{"compound": "Sc₅Pd₂Pt₅", "space_group": "C2/m", "method": "r2SCAN", "ρλ product along the least favorable axis [×10⁻¹⁶ Ω m²]": 20.6}
{"compound": "Ag(AsF₆)F", "space_group": "Pnma", "method": "r2SCAN", "average Bader charge of Ag [e]": 1.37, "average Bader charge of As [e]": 3.26, "average Bader charge of F [e]": -0.66}
{"compound": "molybdenum dinitride (MoN₂)", "space_group": "P6₃/mmc", "method": "r2SCAN", "C11 [GPa]": 544, "C12 [GPa]": 189, "C13 [GPa]": 196, "C33 [GPa]": 1002, "C44 [GPa]": 218}
{"compound": "CaPd₆In₅", "space_group": "Cmmm", "method": "r2SCAN", "g(E_F) [per eV per atom]": 0.32}
{"compound": "K₃ZnH₅", "space_group": "I4/mcm", "method": "r2SCAN", "Zn-site V_zz [×10²¹ V/m²]": -1.00, "asymmetry parameter η of the Zn EFG tensor": 0.00, "abs(C_Q) for Zn [MHz]": 2.96, "maximum zinc nuclear quadrupole resonance (NQR) frequency [MHz]": 0.889}
{"compound": "K2VS2F", "space_group": "P-3m1", "method": "r2SCAN shifted to the HSE06 gap", "long-wavelength refractive index": 2.23, "electronic contribution to the dielectric constant": 4.99, "589 nm refractive index": 3.06, "long-wavelength birefringence": 0.608, "birefringence at a wavelength of 589 nm": 2.230, "direct absorption onset at α = 1 μm⁻¹ [eV]": 2.16}
{"compound": "PdPtAuIn", "space_group": "Pmmm", "method": "r2SCAN", "CIELAB lightness L*": 83, "CIELAB a*": -1, "CIELAB b* (+ yellow, − blue)": 7, "C*_ab": 7}
{"compound": "LaIn₃Se₆", "space_group": "P2₁/m", "method": "r2SCAN+rVV10", "E_above_hull [meV per atom]": 24, "cohesive energy [eV/atom]": 3.91, "density [g/cm³]": 6.22}
{"compound": "LiLa₂WO₆", "space_group": "P2₁/c", "method": "HSE06", "highest W on-site moment magnitude within atom-centered spheres [μ_B]": 0.39}
{"compound": "Sc₃Bi₂Sb", "space_group": "Immm", "method": "r2SCAN+rVV10", "volume-normalized absorption cross section of a small nanosphere in water (400–700 nm) [μm²/μm³]": 12, "volume-normalized absorption cross section of a small nanosphere in water (700–1350 nm) [μm²/μm³]": 4.0}
{"compound": "Y3MnO7", "space_group": "C2221", "method": "r2SCAN+U", "effective density of states for holes at room temperature [cm⁻³]": 1.5e+20, "E(VB) − E(VB−1) in the spin channel of the valence-band maximum [eV]": 0.00, "absolute VBM↑–VBM↓ separation [eV]": 0.05}
{"compound": "C₄H₁₆B₁₀", "space_group": "C2/c", "method": "r2SCAN+rVV10", "formation energy [eV/atom]": -0.17}
{"compound": "C₁₂H₂₄MnN₁₀O₈", "space_group": "P1̄", "method": "r2SCAN+rVV10", "mean atomic volume [Å3/atom]": 9.1}
{"compound": "TiCr₆Mn₂", "space_group": "C2/m", "method": "r2SCAN", "number of 3d electrons per titanium atom in filled states": 3.0, "centre of gravity of the occupied Ti 3d states with respect to the Fermi energy [eV]": -1.68, "number of 3d electrons per chromium atom in filled states": 5.1, "centre of gravity of the occupied Cr 3d states with respect to the Fermi energy [eV]": -2.57, "number of 3d electrons per manganese atom in filled states": 5.7, "centre of gravity of the occupied Mn 3d states with respect to the Fermi energy [eV]": -3.06}
{"compound": "Ta₃NbRu₂", "space_group": "Cmmm", "method": "r2SCAN", "minimum Ta–Ru interatomic distance [Å]": 2.73, "minimum Ta–Nb interatomic distance [Å]": 2.76}
{"compound": "C₆H₈KN₅O₂", "space_group": "C2/c", "method": "HSE06", "computed smallest direct gap [eV]": 4.76, "computed E_g (with SOC) [eV]": 4.75}
{"compound": "ScZr₂Al", "space_group": "Cmcm", "method": "r2SCAN", "g(E_F) [per eV per atom]": 1.04}
{"compound": "CsMn(CO₃)₂", "space_group": "P1̄", "method": "r2SCAN+U shifted to the HSE06 gap", "long-wavelength refractive index": 1.76, "electronic contribution to the dielectric constant": 3.09, "589 nm refractive index": 1.82, "long-wavelength birefringence": 0.331, "birefringence at a wavelength of 589 nm": 0.405, "Abbe number (ν_d)": 14}
{"compound": "PdGaTeO₆", "space_group": "C2/c", "method": "r2SCAN", "mean Pd Bader volume [Å³]": 12.9, "mean Ga Bader volume [Å³]": 6.8, "mean Te Bader volume [Å³]": 8.6, "mean O Bader volume [Å³]": 11.7}
{"compound": "CuGa2Te3I", "space_group": "Cm", "method": "r2SCAN+rVV10 shifted to the HSE06 gap", "long-wavelength refractive index": 2.86, "electronic contribution to the dielectric constant": 8.17, "589 nm refractive index": 3.30, "long-wavelength birefringence": 0.059, "birefringence at a wavelength of 589 nm": 0.366, "direct absorption onset at α = 1 μm⁻¹ [eV]": 1.69}
{"compound": "MgWF₆", "space_group": "R3̄", "method": "r2SCAN+U", "shear modulus G [GPa]": 16.8, "Young modulus [GPa]": 40.0, "Poisson coefficient": 0.19, "density [g/cm³]": 5.00, "bulk modulus −V(∂P/∂V) [GPa]": 16.6, "universal anisotropic index": 16}
{"compound": "RbBi₃S₅", "space_group": "Pnma", "method": "r2SCAN+rVV10", "mean atomic volume [Å3/atom]": 28.0, "experiment": "RbBi3S5 (Pnnm): volume 27.56 Å³/atom (diffraction)"}
{"compound": "SrYNi₂As₂", "space_group": "P3̄m1", "method": "r2SCAN", "volume-normalized absorption cross section of a small nanosphere in water (400–700 nm) [μm²/μm³]": 24, "volume-normalized absorption cross section of a small nanosphere in water (700–1350 nm) [μm²/μm³]": 8.8}
{"compound": "LaAu₂Sb", "space_group": "Pmmn", "method": "r2SCAN", "volume-normalized absorption cross section of a small nanosphere in water (400–700 nm) [μm²/μm³]": 17, "volume-normalized absorption cross section of a small nanosphere in water (700–1350 nm) [μm²/μm³]": 5.1}